formula & space group & system & method & remark & work function φ [eV] & experiment \\
\hline
orthorhombic Rh2 Si1 & Pnma & (001) surface plane, outer planes as cut: Rh/Rh/Si/Rh at depths of 0.0/0.8/1.5/1.7 Å, axes: 5.5 × 3.9 × 7.4 Å & rev-vdW-DF2 & not checked against measurements & 4.97 & - \\
NiAl & Pm-3m & (501) surface, unreconstructed, vicinal to Al-ended (100), lowest-energy edge termination in PBEsol at midway chemical potentials, whose least coordinated atom is Al with 8 neighbours, with 0.5 fewer Al atoms per period than the crystal and its terraces would have & RPBE on rescaled PBEsol geometries & not checked against measurements & 4.03 & NiAl (Pm-3m): work function = 4.8 eV (single crystal, (110) face) \\